PBEsol run on NbO2 [Pbcn] finished: atomic volume = 11.6 Å³ per atom; vs experiment: NbO2 (I41/a): volume 11.72 Å³/atom (diffraction)
PBE run on tetragonal PTO [P4mm, #99], (110) in-plane biaxial strain of -2% finished: strain-induced change in total energy = 6.233 meV atom⁻¹, avg. in-plane stress (+ = tension) = -3.494 GPa
HSE06 run on ordered Si0.1Ge0.9 [R3m, #160] (remark: doubtful: the step to a band edge, which was taken from another method's bands, may not hold here) finished: calculated VBM–CBM gap = 0.89 eV
PBE+rVV10L run on Sc3HfIr8 [R3m] finished: DOS within ~0.4 eV of E_F = 0.805 states/eV per atom
PBE run on Ni [Fm-3m] finished: atomic volume = 10.9 Å³ per atom; vs experiment: volume 10.94 Å³/atom (293 K, diffraction)
r2SCAN+D3(BJ) run on Al8Se7S [Pm] finished: mass density = 3.398 g cm⁻³, average nearest-neighbour interatomic distance = 2.416 Å, lattice constant a = 6.435 Å, length of lattice vector b = 3.717 Å, unit-cell edge length c = 16.50 Å, β (conventional cell) = 97.44 °
r²SCAN run on ordered Zr0.25Ti0.75Si0.5Ge0.5 [Pm, #6], (010) in-plane biaxial strain of +0.8% finished: lattice constant a = 5.185 Å, length of lattice vector b = 3.659 Å, unit-cell edge length c = 7.334 Å, mass density = 5.558 g cm⁻³, average nearest-neighbour interatomic distance = 2.556 Å, d_min(Zr–first shell) = 2.667 Å
r²SCAN run on calcite-type iron borate [R-3c, #167], ε_[0001] = +0.8%, uniaxial (remark: not the ground state) finished: total magnetic moment per atom = 1.00 μ_B/atom
LDA run on MgLu2O4 [I4/mmm], at 1.5 GPa finished: atomic volume = 10.8 Å³ per atom
r2SCAN+D3(BJ) run on ReMo3S8 [Imm2, #44], (010) in-plane biaxial strain of +2% finished: DOS within ~0.4 eV of E_F = 0.311 states/eV per atom, strain-induced change in total energy = 8.619 meV atom⁻¹, avg. in-plane stress (+ = tension) = 3.891 GPa
PW91 run on InGaAsSb [R3m], on the lattice of InGaPSb (remark: without LO-TO splitting) finished: highest phonon wavenumber at q = 0 (without LO–TO splitting) = 250 cm-1
PBE run on SnC3O8 [P3m1] finished: direction-averaged hole mass m_h (harmonic mean) = 1.593 m₀
PBE run on AlB2P2Sb [P3m1] (remark: without LO-TO splitting) finished: highest phonon wavenumber at q = 0 (without LO–TO splitting) = 693 cm-1
LAK run on α-Sn [Fd-3m] finished: atomic volume = 38.0 Å³ per atom; vs experiment: volume 34.19 Å³/atom (diffraction)
PBEsol run on FeCo2Ni [P4/mmm], +3.6% biaxial strain in the (001) plane finished: total magnetic moment per atom = 1.58 μ_B/atom
MACE-MPA-0 (machine-learned potential) run on ordered Sn0.5Si0.5O2 [P-42_1m, #113] finished: G_VRH = 127.5 GPa, Hill-averaged Young's modulus = 318.0 GPa, second-order elastic constant C11 = 278.2 GPa, second-order elastic constant C12 = 144.6 GPa, second-order elastic constant C13 = 148.4 GPa, second-order elastic constant C33 = 517.3 GPa